{"compound": "antifluorite magnesium silicide", "system": "uniaxially strained by -1.6% along [111]", "method": "PET-MAD-S 1.6 (machine-learned potential)", "volume [Å^3/atom]": 20.9, "expt.": "unstrained Mg2Si (Fm-3m): volume = 21.34 Å³/atom (diffraction)"}